{"formula": "PdNiGeSi (110)", "sg": "Pmm2", "case": "7.1 Å thick film", "xc": "r²SCAN", "electron work function [eV]": 4.8}
{"formula": "ordered Hf0.5Ti0.5O2", "sg": "C2/m", "xc": "RPBE", "atomic volume [Å³ per atom]": 13}
{"formula": "Hf2TiSiO8", "sg": "Cmm2", "case": "point defect Vac_O⁰ (site 2 of 4), 24-atom supercell, referenced to the pure elements", "xc": "MACE-MPA-0 (machine-learned potential)", "formation energy E_f [eV]": 5.1}
{"formula": "LaY2NbO7", "sg": "Cmcm", "xc": "SevenNet-0+D3(BJ) (machine-learned potential)", "K0 [GPa]": 135}
{"formula": "Ag", "sg": "Fm-3m", "xc": "GGA-PBE", "atomic volume [Å³ per atom]": 18, "experimental value": "volume = 17.05 Å³/atom (293 K, diffraction)"}
{"formula": "ordered In0.8Al0.2P0.4As0.6 (11-20)", "sg": "R3m", "case": "6.4 Å thick film", "xc": "r²SCAN", "valence band maximum below the vacuum level [eV]": 5.4}
{"formula": "silver gallium oxide (11-20)", "sg": "P3m1", "case": "8.0 Å thick film", "xc": "WC", "remark": "doubtful: the cells may differ in a second way, such as a distortion that only some of them made, so their differences needn't come from the stated change", "calculated electronic band gap [eV]": 0.7, "experimental value": "bulk AgGaO2 (3-layer polytype, R-3m): band gap = 2.5 eV (powder, diffuse reflectance)"}
{"formula": "NbWS4", "sg": "Cm", "case": "2D sheet, 1-layer slab", "xc": "LDA", "electron work function [eV]": 6.1}